Calculated properties

compound, symmetry, system, functional, volume [A^3/atom], expt.
ordered Ge0.5Sn0.5, Pmna, -, r²SCAN, 28.7, -
Cd4Co, I4/m, +0.75% biaxial strain in the (001) plane, r²SCAN, 18.9, -
beta-BMo, -, -0.5% biaxial strain in the (010) plane, OFR2, 10.2, unstrained BMo (I41/amd): volume = 10.23 Å³/atom (diffraction)
NbW3, Immm, at 4 GPa, SevenNet-0 (machine-learned potential), 16.4, -
InS3Si, P-31m, -1% biaxial strain in the (0001) plane, PET-MAD-S 1.6+D3(BJ) (machine-learned potential), 21.3, -
CuRh5, P4/mmm, at 4 GPa, HSE, 13.1, -
Al2Mg3O6, R3m, -, r2SCAN+D3(BJ)-ATM, 10.4, -
ordered MoSe1.5Te0.5, P-6m2, -, rVV10, 22.6, -
CoIn4IrSr2, Amm2, -, HSEsol, 22.9, -
MgO2V, C2/m, -1% uniaxial strain along [100], r²SCAN, 9.5, -
Zr2S3Se, C2/m, -, r2SCAN+D3(BJ)-ATM, 24.3, -
GaRuSr2, R3m, at 3 GPa, PET-OMAD-S (machine-learned potential), 28.5, -
HfSe5Sn2Te, Cm, -, r2SCAN+rVV10, 27.5, -
ScSnTe, P4/nmm, -, HSE, 25.1, -
PtSi2, Fm-3m, -, PET-OMat-S (machine-learned potential), 16.6, -
CaSe4Sn3, Pm-3m, -, GGA-PBEsol, 26.1, -
Al3NP2, Imm2, -, GGA-PBEsol, 16.4, -
TiRh2Sn, Fmmm, -, PET-MAD-S 1.6 (machine-learned potential), 15.6, -
Ba2SrH3O3Br3, R3, -1% uniaxial strain along [11-20], SevenNet-l3i5 (machine-learned potential), 22.1, -
K2PdS3, C2/m, -, SevenNet-l3i5 (machine-learned potential), 24.0, -
ordered Cs0.5K0.5Br, R-3m, at 3 GPa, r2SCAN+SOC, 36.1, -
Ir2SnTi, I4/mmm, -, GGA-PBEsol, 15.5, -
Cl2H5N, Imm2, -, rVV10, 13.7, -
Ca2La4PdPt5, I4/mmm, -, r²SCAN, 23.4, -